Simulation summary

HSE06 gives rhombohedral AuSn<sub>2</sub>Sb [R-3m] ((0001) plane strained biaxially by +2%) (remark: without LO-TO splitting) an ω<sub>max</sub>(Γ) of 123 cm^-1.

HSE12s predicts that cubic LiTaPtHg [F-43m] (in the LiTaPtZn lattice) has a theoretical minimum direct energy gap of 1.860 eV.

LDA predicts that tetragonal AgCuHgGeTe<sub>4</sub> [I-4] (remark: without LO-TO splitting) has an ω<sub>max</sub>(Γ) of 217 cm^-1.

HSE06 predicts that MoAu3 [R-3m] has a volume per atom of 16.8 Å3/atom.

LDA gives tetragonal CaPtGeSi<sub>2</sub> [I4mm] a near-Fermi-level density of states (DOS, window half-width ≈ 0.2 eV) of 0.262 states/eV per atom.

HSE06 gives cubic Li<sub>3</sub>SbO<sub>4</sub> [P-43n] a volume per atom of 11.0 Å3/atom. As measured, Li3SbO4 (P2/c) has a volume of 9.49 Å³/atom (293 K, diffraction).

HSE06 predicts that tetragonal MgZnTe<sub>2</sub> [I-42d] ((110) plane strained biaxially by +1%) (remark: without LO-TO splitting) has an ω<sub>max</sub>(Γ) of 257 cm^-1.

PET-MAD-S 1.6+D3(BJ) (machine-learned potential) gives hexagonal BiTeCl [P6<sub>3</sub>mc] a volume per atom of 32.8 Å3/atom.

PET-OMAD-S (machine-learned potential) gives tetragonal Zn<sub>2</sub>ZrTi [P4mm] (remark: without LO-TO splitting) an ω<sub>max</sub>(Γ) of 238 cm^-1.

PBEsol0 predicts that Al5N2As3 [I-4m2] (on the lattice of Ga5N2As3) has a theoretical energy band gap of 2.41 eV.

PET-MAD-S 1.6+D3(BJ) (machine-learned potential) gives wurtzite CdS [P63mc] a volume per atom of 25.0 Å3/atom. In the lab, it shows a volume of 25.12 Å³/atom (diffraction).

r2SCAN gives rhombohedral Hf<sub>3</sub>C<sub>2</sub> [R-3m] a near-Fermi-level density of states (DOS, window half-width ≈ 0.2 eV) of 0.470 states/eV per atom, a free-carrier plasma energy averaged over all directions of 3.614 eV, a ħω_p,ab of 3.860 eV, a c-axis unscreened plasma energy of 3.062 eV, a direction-averaged resistivity scaling figure of merit (ρ<sub>0λ</sub>) of 16.57 10⁻¹⁶ Ω m² and a ρλ perpendicular to the c-axis of 14.45 10⁻¹⁶ Ω m².

r2SCAN gives smithsonite (ZnCO<sub>3</sub>) a lowest zone-centre optic mode frequency (negative when imaginary) of 153.7 cm^-1, a mean phonon thermal conductivity κ<sub>ph</sub> at a temperature of 300 K of 5.430 W/m-K, a lattice thermal conductivity perpendicular to the c axis at 300 K of 5.307 W/m-K, a c-axis lattice thermal conductivity at 300 K of 5.676 W/m-K and a directionally averaged lattice thermal conductivity at 300 K without isotope scattering of 5.516 W/m-K. In the lab, it shows a thermal conductivity of 3.43 W/(m K) (polycrystal, 97% dense, 308 K, steady state) and a thermal conductivity of 2.56 W/(m K) (smithsonite, 298 K).

HSE06 gives cubic IrAu<sub>3</sub> [Pm-3m] a mean magnitude of the group velocity on the Fermi surface of 5.257 10⁵ m/s.

r2SCAN gives tetragonal KAgSe [P4/nmm] a volume per atom of 26.1 Å3/atom. In experiments on KAgSe (P4/nmm), the volume is 25.84 Å³/atom (diffraction).

PBEsol predicts that tetragonal Cs<sub>3</sub>Ag<sub>2</sub>Cl [P4/mmm] has an elastic modulus C<sub>44</sub> of 8.54 GPa, a VRH Poisson's ratio of 0.239, a v<sub>L</sub> (polycrystal) of 2.172 km s⁻¹, an isotropic aggregate V<sub>S</sub> of 1.272 km s⁻¹ and an elastic-constant Debye temperature T<sub>D</sub> of 125.0 K.

r2SCAN predicts that Sc2SSe2 [C2/m] has a lowest zone-centre optic mode frequency (negative when imaginary) of 102.1 cm^-1, a mean phonon thermal conductivity κ<sub>ph</sub> at a temperature of 300 K of 4.592 W/m-K and a directionally averaged lattice thermal conductivity at 300 K without isotope scattering of 4.657 W/m-K.

PBEsol gives rhombohedral RbScO<sub>2</sub> [R-3m] a volumetric mass density of 4.672 g/cm3, an average distance from each atom to its closest neighbor of 2.321 Å, a cell length a of 3.240 Å, a lattice parameter c of 19.05 Å and a mean Sc-site bond distance (CN = 6) of 2.156 Å. In experiments on RbScO2 (R-3m), a = 3.25, c = 19.2 Å (powder, X-ray diffraction).

HSE06 predicts that monoclinic Mg<sub>4</sub>S<sub>2</sub>SeTe [C2/m] (remark: doubtful) has a hole conductivity effective mass (directional harmonic mean) of 0.353 m_e.

r2SCAN predicts that Pd3AgCu2 [P4/mmm] has a volume per atom of 14.2 Å3/atom.

HISS gives L11 PdAg [R-3m] a near-Fermi-level density of states (DOS, window half-width ≈ 0.4 eV) of 0.191 states/eV per atom and a frequency of the highest optical mode at Γ in the computed cell of 180.2 cm^-1.

PET-OMat-S (machine-learned potential) gives MnAlIn [Imma] (remark: not the ground state) a volume per atom of 18.5 Å3/atom.

HSE12 predicts that ZrO2 [P42/nmc] (+2% uniaxial strain along [001], other dimensions held) has a theoretical minimum direct energy gap of 6.344 eV. Measurements on ZrO2 (tetragonal, P42/nmc) find a smallest direct gap of 5.87 eV (film, nanostructure, 5 nm layers in Al2O3 nanolaminate, Al2O3 absorption subtracted, optical transmission and reflection).

HSE06 predicts that tetragonal Sc<sub>2</sub>MnFeAu<sub>8</sub> [I4/mmm] has a near-Fermi-level density of states (DOS, window half-width ≈ 0.4 eV) of 0.299 states/eV per atom, a spin polarization near the Fermi level of 0.33 %, a maximum spin magnetic moment on a single atom of 4.541 μ_B and an enthalpy of mixing ΔH<sub>mix</sub> from the P4/mmm end members ScMnAu<sub>4</sub> and ScFeAu<sub>4</sub> of -12.78 meV per atom.

rSCAN gives L12 MnNi3 [Pm-3m] (-0.8% biaxial strain in the (001) plane) a total magnetic moment per atom of 1.37 μB/atom. When unstrained MnNi3 (Pm-3m) is measured, the saturation moment per atom is 1.015 μB (ordered, annealed 3 weeks at 470 C, extrapolated to infinite field and 0 K, specific magnetization).

r2SCAN gives AlB2-type CrB<sub>2</sub> [P6/mmm] ((11-20) plane strained biaxially by +1.5%) a near-Fermi-level density of states (DOS, window half-width ≈ 0.2 eV) of 0.386 states/eV per atom, a mean magnitude of the group velocity on the Fermi surface of 3.316 10⁵ m/s, a spin polarization near the Fermi level of 65.39 %, a maximum spin magnetic moment on a single atom of 2.149 μ_B, a strain energy of 5.800 meV per atom and an average in-plane stress (σ<sub>xx</sub> + σ<sub>yy</sub>)/2 (tensile > 0) of 7.793 GPa. In the lab, unstrained CrB2 (hexagonal C32 (AlB2-type), P6/mmm) shows an ordered moment of 0.5 μB (single crystal, for Cr, neutron scattering).

optB88-vdW gives CaPb2SnTe4 [P4/mmm] a volume per atom of 34.1 Å3/atom.

SG4 predicts that B2 CoGa [Pm-3m] (+2% uniaxial strain along [001], other dimensions held) (remark: doubtful: the average over energy may be far from the value at the Fermi level itself, and can even change the other way) has a near-Fermi-level density of states (DOS, window half-width ≈ 0.2 eV) of 0.669 states/eV per atom and a mean magnitude of the group velocity on the Fermi surface of 2.707 10⁵ m/s.

PBEsol+SOC gives YMn₂GeSi [I4mm, tetragonal] a total magnetic moment per atom of 0.71 μB/atom.

r2SCAN predicts that half-Heusler HfIrBi [F-43m] has a volume per atom of 22.0 Å3/atom.

HSE06 gives cubic SrPd<sub>7</sub> [Fm-3m] a theoretical energy band gap of 0.00 eV.

HSE06 predicts that AgCuIn2S4 [I-42m] has a theoretical minimum direct energy gap of 1.142 eV and a hole conductivity effective mass (directional harmonic mean) of 0.384 m_e.